Calculated properties

## Cs2Cd4ZnSnSe8 (space group #15)
r2SCAN+rVV10 results
density ρ: 5.12 g/cm³
E_compound − E_competing phases: 4 meV/atom
atomisation energy per atom: 2.99 eV per atom

## Li2Ti6Zn (space group #139)
r2SCAN+rVV10 results
magnetization M: 0.00 μ_B/atom

## Ba2Sc2O5 (space group P4/mmm)
DD-RSH-CAM with spin-orbit coupling results
offset of the lowest direct gap above the band gap calculated with DD-RSH-CAM: 0.00 eV

## ε-tantalum nitride (space group #189)
r2SCAN meta-GGA results
incompressibility: 327 GPa
observed: bulk modulus = 288 GPa (powder, synchrotron X-ray diffraction in a diamond anvil cell)

## silver metavanadate (AgVO3) (space group #161)
DD-r2SCANH with spin-orbit coupling results
Eg^dir − Eg (DD-r2SCANH): 0.04 eV

## HfZr2O3 (space group #189), temperature: 300
HSE06 hybrid DFT results
relative contribution of four-phonon processes to the scattering of heat-carrying modes at room temperature, from the Boltzmann transport equation with HSE06: 2.0 %
cutoff MFP giving half of the total lattice thermal conductivity at room temperature by the BTE with the HSE06 hybrid functional: 88.5 nm

## Nd4PdGa6Al6 (space group #229)
r2SCAN meta-GGA results
volume: 19.6 Å^3/atom

## Sc6RhN4 (space group #139)
DFT (PBEsol) results
300 K nanowire resistivity for a square cross section 8 nm on a side: 22.2 μΩ cm

## Pd3SnO8 (space group P21/c)
r2SCAN meta-GGA results
aa component of the lattice thermal conductivity tensor at room temperature (BTE with r2SCAN force constants): 28.81 W/m·K
b-axis lattice thermal conductivity at room temperature from the Boltzmann transport equation with r2SCAN: 27.90 W/m·K
lattice thermal conductivity along the c axis at room temperature (BTE, r2SCAN): 34.37 W/m·K
phonon MFP at 50% of cumulative κL at room temperature from the Boltzmann transport equation with r2SCAN: 129.4 nm
isotope-pure κph at room temperature, averaged over directions (BTE, r2SCAN): 31.22 W/m·K
proportion of heat-carrying phonon scattering due to four-phonon interactions in an r2SCAN BTE calculation at room temperature: 4.2 %

## MgRu2Zn (space group I4/mmm)
r2SCAN meta-GGA results
maximum local moment m_max: 1.46 μ_B
magnetisation μ0M: 0.58 T
magnitude of the spin polarisation P at the Fermi energy: 29 %
magnetic energy difference ΔE = E_other − EFM (lowest-energy other order): 25 meV per magnetic atom

## Pt2CuAl4 (space group #166), wavelength: 800, thickness: 10
DFT (PBEsol) results
minimum plasma energy over polarizations: 6.67 eV
middle principal plasma frequency normalised by the highest: 1
reflectance at 800 nm: 88 %
−ε1/ε2 at 800 nm: 3.38
lightness index L*: 69
a* (+ red, − green): 18

## Mo3ReC4 (space group P-6m2)
Meep, on r2SCAN results
WGP extinction ratio at 365 nm: 49.4 dB
365 nm transmittance as a wire-grid polarizer: 59 %

## Cd2SbAs (space group #29), temperature: 600, bands: hse06, carriers: holes, doping: 19
r2SCAN's bands fitted to HSE06's (with spin-orbit coupling) results
HSE06 band gap of the underlying bands, including spin–orbit coupling: 0.39 eV

## W5B4C3 (space group #187)
r2SCAN meta-GGA results
incompressibility: 364 GPa

## Ba3SiO (space group I4/mcm), (112) surface
r2SCAN meta-GGA results
surface energy: 0.53 J/m^2

## Mo6IrSi (space group #200)
DFT (PBEsol) results
modulus of rigidity: 141 GPa
E-modulus: 364 GPa

## NaLaFe6Pd2Sb24 (space group #148)
DFT (PBEsol) results
magnetization M: 0.00 μ_B/atom

## CdAlSbTe (space group #160)
r2SCAN+rVV10 results
modulus of rigidity: 22 GPa
E-modulus: 58 GPa

## LaAgO2 (space group #166)
r2SCANh results
calculated smallest direct band-gap energy Eg,dir: 4.15 eV
calculated Eg^SOC: 3.99 eV
density ρ: 5.97 g/cm³
E_compound − E_competing phases: -1 meV/atom

## CaCo2Zn2 (space group #139)
r2SCAN meta-GGA results
density ρ: 5.77 g/cm³
E_compound − E_competing phases: 299 meV/atom
atomisation energy per atom: 2.78 eV per atom
Fermi-level density of states: 0.36 per eV per atom

## Ba3GeO4 (space group #31)
a calculation of effective masses (r2SCAN on HSE06's structure, without spin-orbit coupling) results
energy separation between the CBM and the opposite-spin conduction band edge: 0.00 eV
splitting between the lowest and next conduction bands at the conduction band minimum: 0.00 eV
minimum splitting between the top two valence bands near the VBM: 0.00 eV
minimum eigenvalue of the hole effective-mass tensor: 0.62 mₑ
hole effective mass in the heaviest direction: 1.64 mₑ
splitting between the spin-up and spin-down valence band maxima: 0.00 eV

## BaSnGeSbAs (space group R3m)
perturbation theory (r2SCAN) results
ε∞ used in AMSET: 26.5

## NdCd4 (space group #74)
r2SCAN meta-GGA results
remark: 4f moments left out
magnetization M: 0.00 μ_B/atom

## Ru3OsGa4Al4 (space group #5)
r2SCAN with the gap of HSE06, with independent particles results
optical constant k of the film at 365 nm: 2.17